DFT results

MoO3-II
functional: r²SCAN+rVV10
mean atomic volume: 12.3 Å^3/atom
experiment: MoO3 (Pnma): volume 12.68 Å³/atom (293 K, diffraction)

Cu2HgSnS2Te2 (#5)
functional: LDA
remark: doubtful: the average over energy may be far from the value at the Fermi level itself, and can even change the other way
near-Fermi-level density of states (DOS, window half-width ≈ 0.4 eV): 0.147 states/eV per atom

Ca2MnBr6 (#162)
functional: r²SCAN+rVV10
a: 7.075 Å
c: 6.300 Å

K2NaCdF6 (#87), (100) surface plane, 9.0 Å thick
functional: r2SCAN
γ_surf: 0.43 J/m2

WMoAl2N4 (#156), (11-20) surface plane, 6.0 Å thick
functional: r²SCAN+SOC
electron affinity (EA): 3.53 eV

Mg3CdS4 (P-43m), Hg substituting for Cd, 1 in 8
functional: r²SCAN+D3(BJ)-ATM
substitution energy E_sub: 1.19 eV

Pt8Al, film with its surfaces parallel to the (100) planes, approximately 8 Å thick, {110} in cubic notation
functional: HSE06
calculated band gap: 0.00 eV

Ta2V3W (R-3m), neutral Ta-on-V antisite, 24-atom cell
functional: r2SCAN
near-Fermi-level density of states (DOS, window half-width ≈ 0.4 eV): 0.645 states/eV per atom

Mn6Co5Ni (Immm), (001) surface, 12.0 Å film
functional: r2SCAN
γ_surf: 2.43 J/m2

LaRuGe3 (#107), (100) surface plane, 8.8 Å thick
functional: PBEsol
near-Fermi-level density of states (DOS, window half-width ≈ 0.2 eV): 0.497 states/eV per atom

Sc2AsS (#166), (11-20) surface plane, 13.1 Å thick
functional: r2SCAN
γ_surf: 1.28 J/m2

Se (#221)
functional: WC
mean atomic volume: 22.8 Å^3/atom
experiment: Se (P21/c): volume 28.47 Å³/atom (173 K, diffraction)